With HSE06 hybrid DFT, we obtain for YbB$_{2}$C$_{2}$ (space group Pbcn) a calculated E$_{g}$ (direct) of 0.30 eV. With r2SCAN meta-GGA, we obtain for chalcopyrite CdGeP2 (space group I-42d) a calculated E$_{g}$ (direct) of 1.25 eV. In experiments on it, the band gap is 1.72 eV (chalcopyrite). With r2SCAN meta-GGA, we obtain for wurtzite boron nitride a calculated E$_{g}$ (direct) of 8.99 eV. When BN (hexagonal (h-BN), P63/mmc) is measured, the smallest direct gap is 6.45 eV (film, doped, 300 K, photocurrent excitation spectroscopy). Calculations on strontium hafnate (space group P4/mbm) with HSE06 hybrid DFT yield a calculated E$_{g}$ (direct) of 5.47 eV. Measurements on SrHfO3 (Pnma) find a band gap of 6.1 eV (film, spectroscopic ellipsometry). With r²SCAN+rVV10, we obtain for aluminum metaborate (space group Iba2) a calculated E$_{g}$ (direct) of 5.11 eV. Calculations on Li4MgSeS2 (space group R3m) with HSE06 hybrid DFT yield a calculated E$_{g}$ (direct) of 4.38 eV, a density of 2.46 g/cc and a formation energy with respect to competing phases of 29 meV atom⁻¹. Calculations on TlInS2 (space group P63/mmc) with HSE06 hybrid DFT yield a calculated E$_{g}$ (direct) of 1.96 eV. As measured, TlInS2 (layered, C2/c) has a smallest direct gap of 2.58 eV (10 K, absorption and reflection spectroscopy). Calculations on LaAgO$_{2}$ (space group R-3m) with HSE06 hybrid DFT yield a calculated E$_{g}$ (direct) of 3.99 eV. Calculations on NbMoO$_{5}$(OH) (space group Pc) with r²SCANh yield a calculated E$_{g}$ (direct) of 3.87 eV and a density of 4.34 g/cc. Calculations on Rb$_{3}$Ag$_{3}$Sn$_{14}$Sb$_{6}$ (space group Pm-3) with HSE06 hybrid DFT yield a calculated E$_{g}$ (direct) of 0.18 eV. Calculations on Cs$_{2}$SnO$_{2}$ (space group P2$_{1}$2$_{1}$2$_{1}$) with HSE06 hybrid DFT yield a calculated E$_{g}$ (direct) of 2.88 eV. With HSE06 hybrid DFT, we obtain for Si(OH)$_{2}$F$_{2}$ (space group P2$_{1}$/c) a calculated E$_{g}$ (direct) of 8.63 eV. With HSE06 hybrid DFT, we obtain for CaSnSiO5 (space group C2/c) a calculated E$_{g}$ (direct) of 5.43 eV. With r2SCAN meta-GGA, we obtain for K$_{2}$Pb$_{2}$Se$_{3}$ (space group I2$_{1}$3) a calculated E$_{g}$ (direct) of 1.74 eV. Calculations on NaAgTiF6 (space group P312) with HSE06 hybrid DFT yield a calculated E$_{g}$ (direct) of 4.39 eV. Calculations on Hg2GeSe2S2 (space group C2) with HSE06 hybrid DFT yield a calculated E$_{g}$ (direct) of 1.44 eV. Calculations on KNa$_{2}$Cu$_{3}$P$_{2}$ (space group R-3m) with HSE06 hybrid DFT yield a calculated E$_{g}$ (direct) of 1.28 eV. Calculations on Ge$_{2}$Sb$_{2}$Se$_{3}$S$_{2}$ (space group P-3m1) with HSE06 hybrid DFT yield a calculated E$_{g}$ (direct) of 0.88 eV and a calculated E$_{g}$ (with SOC) of 0.81 eV. Calculations on SiNCl (space group Pmmn) with HSE06 hybrid DFT yield a calculated E$_{g}$ (direct) of 3.49 eV. Calculations on Mg$_{2}$ScTaO$_{6}$ (space group R3) with HSE06 hybrid DFT yield a calculated E$_{g}$ (direct) of 5.82 eV. Calculations on Tl$_{2}$PbMo$_{2}$O$_{8}$ (space group R-3m) with HSE06 hybrid DFT yield a calculated E$_{g}$ (direct) of 4.30 eV. With r2SCAN meta-GGA, we obtain for LiNbSi$_{2}$O$_{7}$·3H$_{2}$O (space group P1) a calculated E$_{g}$ (direct) of 4.28 eV. Calculations on RbTeO$_{3}$ (space group Fm-3m) with r2SCAN meta-GGA yield a calculated E$_{g}$ (direct) of 1.42 eV. Calculations on TlBa2TaO6 (space group R-3) with r2SCAN meta-GGA yield a calculated E$_{g}$ (direct) of 3.00 eV.